Simulation summary

Compound	Symmetry	Case	measured	Method	Result
CuAl3As2Se2	P-4m2, #115	-	-	r²SCAN	ΔEf -0.68 eV atom⁻¹
BaPbCo2O6	P312, #149	-	-	r2SCAN+U	ρ 6.29 g/cm3
LaWRu4Ge3	P4/mmm, #123	-	-	r²SCAN	ΔEf -0.45 eV atom⁻¹
Lu3SeSF5	R3m, #160	-	-	r2SCAN+rVV10	theoretical E_gap 2.93 eV
Ta2B (ditantalum boride)	I4/mcm, #140	-	band gap 0 eV (C16 (Al2Cu type), a metal, no gap)	GGA-PBE	theoretical E_gap 0.00 eV
Re2Ni2Ir	P21/m, #11	-	-	r²SCAN	volume 12.9 Å³/atom
MgSiSe3	P42/mnm, #136	-	-	r2SCAN+rVV10	ΔEf -0.85 eV atom⁻¹
Ca2Fe2O5 (dicalcium ferrite)	Pmn21, #31	-	Ca2Fe2O5 (Pnma): volume 12.40 Å³/atom (diffraction)	r2SCAN+U	volume 12.9 Å³/atom
LuCrO3 (lutetium chromite)	Pnma, #62	transition: Néel	-	r2SCAN+U fit to orders, mean field	mean-field T_N from exchange constants fitted to magnetic orderings 71 K
Sr2FePtO6	R-3, #148	-	-	r²SCAN	maximum local magnetic moment 3.71 μ_B; saturation magnetisation μ_0M_s 0.00 T; magnitude of the spin polarisation P at the Fermi energy 0.0 %; E(lowest non-FM order) − E(FM) -31 meV per magnetic atom
LiRh3B	Pm-3m	-	-	r²SCAN	volume 13.2 Å³/atom
ThAuSi	P63/mmc, #194	-	-	r²SCAN	magnetization M 0.00 Bohr magnetons per atom
SmTlPb2	P4/mmm	-	-	r²SCAN	volume 28.5 Å³/atom
PbF3	R-3, #148	-	-	r²SCAN	magnetization M 0.00 Bohr magnetons per atom
elpasolite Rb2NaVF6	-	-	-	r2SCAN+U	maximum local magnetic moment 1.54 μ_B; E(lowest non-FM order) − E(FM) 0.0 meV per magnetic atom
Y2HgS4	Fd-3m, #227	-	-	HSE	HSE06 band gap 1.25 eV